Calculated properties

SnBeMg<sub>15</sub>Si<sub>15</sub>As<sub>32</sub> (P1), (011) facet; r2SCAN; surface energy per unit area 0.74 J/m²
Ba<sub>2</sub>SiTe<sub>2</sub>S<sub>2</sub> (P2<sub>1</sub>/m); r2SCAN+rVV10; compression modulus 32 GPa
Ga<sub>3</sub>InN<sub>4</sub> (Pmc2<sub>1</sub>); HSE06; computed band gap 2.19 eV; vs experiment: Ga3InN4 (alloy, P63mc): band gap 2.55 eV (film, 105 nm, 295 K, optical transmission)
Sn<sub>2</sub>Pd<sub>2</sub>Ir<sub>2</sub>Hf<sub>4</sub>SbAs (R3m), (10-11) facet; r2SCAN (remark: may be polar); surface energy per unit area 1.90 J/m²
SnHgAg<sub>2</sub>SeS<sub>3</sub> (Cm); r2SCAN+rVV10; net spin moment 0.00 μB per atom
OsPb<sub>2</sub>O<sub>6</sub> (P4<sub>2</sub>/mnm); r2SCAN; net spin moment 0.00 μB per atom
TaCo<sub>3</sub>Li<sub>3</sub>O<sub>7</sub> (R3); HSE06; computed E<sub>g</sub> (direct) 4.09 eV; crystal density 6.20 g cm⁻³; energy relative to competing phases 34 meV/atom
LiBiO2(OH)2 (P1); r2SCAN+D4; compression modulus 52 GPa
Rh<sub>2</sub>LaCa<sub>2</sub>O<sub>7</sub> (Cmc2<sub>1</sub>), (100) facet; r2SCAN+rVV10; vacuum work function 3.53 eV
Bi<sub>2</sub>Ge<sub>2</sub>O<sub>7</sub> (Fd-3m); r2SCAN; net spin moment 0.00 μB per atom
ZnRu (P4/nmm); LDA; V/N 13.0 Å³/atom
Ti2Ru8AlSi5 (P4/mmm), slab: large; r2SCAN; O adsorption energy (r2SCAN) -1.07 eV; r2SCAN-calculated ΔΔE_ads(C − O) 3.16 eV
BaHf6N8 (P-31m); r2SCAN; formation energy from the elements -1.70 eV per atom
Zr<sub>2</sub>Ge<sub>3</sub> (Pmmn), (001) facet; r2SCAN; surface energy per unit area 1.17 J/m²
Tl3AsSe3 (R3m); HSE06; computed band gap 1.02 eV; vs experiment: band gap 1.3 eV
ZnNi<sub>2</sub>Co (P4/mmm); r2SCAN; largest local moment 2.04 μ_B; magnetisation μ<sub>0M</sub> 0.72 T; magnitude of the spin polarisation of the Fermi-level density of states 37 %; FM stabilisation energy against the most favourable competing order 36 meV per magnetic atom